formula, space group, case, functional, remark, result, measured
SrS2, C2/c, "(010) surface, 6.7 Å film", HSE06, -, calculated band gap 2.21 eV, "SrS2 (C2/c): band gap 2.47 eV (nanostructure, diffuse reflectance)"
Zr2Se3Te, No. 12, "nanosheet, 2-layer-thick film", rVV10, -, work function 5.18 eV, -
CsCuZrSe3, Cmcm, "S substituting for Se (6-fold site), 1 in 18", r2SCAN+rVV10, doubtful: it includes the strain energy of another functional's geometry, substitution energy -0.41 eV, -
(110)-oriented PtNi4Cu4 surface, No. 139, 10.7 Å thin film, EAM (force field), -, surface energy 1.63 J/m2, -
(10-10)-oriented Al2O3 surface, No. 194, 10.5 Å thin film, r2SCAN, -, ionization potential 6.33 eV, -
TaNb2Mo3, Amm2, "(010) surface, 9.6 Å film", r2SCAN+SOC, -, work function 3.76 eV, -
CrPS4, No. 12, -, r2SCAN+rVV10, -, volume 20.2 Å³/atom, CrPS4 (C2): volume 20.16 Å³/atom (diffraction)
(110)-oriented GaAlNP surface, No. 26, 9.1 Å thin film, HISS, -, calculated band gap 2.73 eV, -